Computed values

GeC (space group P63/mmc), -3.6% uniaxial strain along [0001], other dimensions held by GW (G₀W₀@HSE06) => calculated smallest valence-to-conduction band gap at the same k-point 0.885 eV
Ga<sub>2</sub>Ir<sub>3</sub>Nb (space group P4/mmm), at 5 GPa by optB88-vdW => calculated band gap 0.00 eV
silver aluminum sulfide (space group R3m) by PBEsol (remark: doubtful) => electron effective mass m* 0.18 m0
SiSn (space group P3m1) by LDA => calculated band gap 0.24 eV
Nb<sub>4</sub>Ti (space group C2/m) by HSE06 => cell volume per atom 17.7 Å³ per atom
β-tin silicon by MACE-MPA-0 (machine-learned potential) => cell volume per atom 15.2 Å³ per atom; vs lab value: Si (Fd-3m): volume 20.02 Å³/atom (diffraction)
La3BiSe2 (space group P-3m1) by PET-OMat-S (machine-learned potential) => elastic constant C<sub>44</sub> 46.24 GPa, Poisson's ratio ν<sub>H</sub> in the Hill approximation 0.292, aggregate compressional wave velocity V<sub>P</sub> 3.743 km/s, polycrystalline transverse sound velocity 2.028 km/s, θ<sub>D</sub> from the mean sound velocity 214.2 K
IrTi<sub>5</sub> (space group Cmmm) by LDA (remark: doubtful: it includes the strain energy of another functional's geometry) => formation enthalpy -0.35 eV atom⁻¹
Y2CoNi4Ge3 (space group P-4m2) by r2SCAN => DOS within ~0.2 eV of E<sub>F</sub> 0.643 states/eV per atom, degree of spin polarisation around E<sub>F</sub> -14.45 %, max. atomic spin moment m<sub>s</sub> 1.961 Bohr magnetons
TiSe2 (space group P63mc), -1.6% biaxial strain in the (0001) plane by r2SCAN+D3(BJ) => a-axis lattice constant 3.480 Å, c-axis lattice parameter 12.40 Å, ρ 5.257 g/cc, mean distance to the closest neighbouring atom 2.534 Å, minimum first-shell distance around Ti 2.532 Å, largest Ti–ligand distance in the first coordination shell 2.538 Å; vs lab value: unstrained TiSe2 (hexagonal, P-3m1): density 5.26 g/cm³
Bi2Te3-type In2Te3 (space group R-3m), at 0.5 GPa by HSE06+D3(BJ) => cell volume per atom 28.6 Å³ per atom; vs lab value: In2Te3 (F-43m) at ambient pressure: volume 35.18 Å³/atom (diffraction)
Pd<sub>8</sub>Mn (space group I4/mmm), spins alternating (101) planes by PBEsol => DOS within ~0.4 eV of E<sub>F</sub> 1.291 states/eV per atom, max. atomic spin moment m<sub>s</sub> 3.870 Bohr magnetons
AgCu6 (space group R-3m) by r2SCAN => DOS within ~0.2 eV of E<sub>F</sub> 0.296 states/eV per atom
NbAlPb<sub>2</sub>O<sub>6</sub> (space group Fm-3m) by GLLB-SC => electron effective mass m* 0.74 m0
lead orthogermanate (space group P2<sub>1</sub>/c) by SCAN (remark: doubtful: it includes the strain energy of another functional's geometry) => formation enthalpy -1.52 eV atom⁻¹
TaTi6 (space group I4/mmm) by HSE06 => calculated band gap 0.00 eV
Al<sub>4</sub>FeMn<sub>3</sub> (space group P4/mmm), -3% uniaxial strain along [001] by MGGAC => DOS within ~0.2 eV of E<sub>F</sub> 0.573 states/eV per atom, degree of spin polarisation around E<sub>F</sub> -39.38 %, max. atomic spin moment m<sub>s</sub> 3.202 Bohr magnetons
RbHg2ScTe4 (space group I222, #23) by MACE-MPA-0 (machine-learned potential) => cell volume per atom 42.9 Å³ per atom
Nb<sub>2</sub>Ca<sub>4</sub>O<sub>9</sub> (space group P6<sub>3</sub>/m) by HSE06 => calculated smallest valence-to-conduction band gap at the same k-point 5.834 eV
Sn<sub>2</sub>AgAuNi<sub>8</sub> (space group P3m1) by TM => calculated band gap 0.00 eV
SnZnTi<sub>6</sub> (space group P4/mmm), -0.75% biaxial strain in the (001) plane by PBEsol => calculated band gap 0.00 eV
La<sub>4</sub>As<sub>2</sub>SbBi (space group P2/m), +1.2% uniaxial strain along [100] by r2SCAN => DOS within ~0.2 eV of E<sub>F</sub> 0.072 states/eV per atom, strain energy per atom 1.078 meV per atom, uniaxial stress (tension positive) 0.913 GPa
InGeP (space group R3m), on the lattice of NaGeP by r2SCAN => mean distance to the closest neighbouring atom 2.618 Å, ⟨d<sub>NN</sub>⟩ (In site, 14-fold coordination) 3.362 Å
La2NiHgO6 (space group R-3) by CHGNet 0.3.0 (machine-learned potential) => cell volume per atom 13.2 Å³ per atom